Within LDA, 1T-TiSe2 is found to have a volume per atom of 20 Å3/atom. As measured, it has a volume of 21.80 Å³/atom (diffraction).

Within MACE-MPA-0+D3(BJ) (machine-learned potential), monoclinic In5GaAs6 [Pm] is found to have a volume per atom of 28 Å3/atom.

tetragonal Ti2Cd [I4/mmm] was studied in PET-OMat-S (machine-learned potential), where its volume per atom equals 18 Å3/atom. When it is measured, the volume is 18.36 Å³/atom (diffraction).

orthorhombic ordered Ba4BiAs0.5P0.5 [Amm2] was studied in PBE, where its volume per atom equals 42 Å3/atom.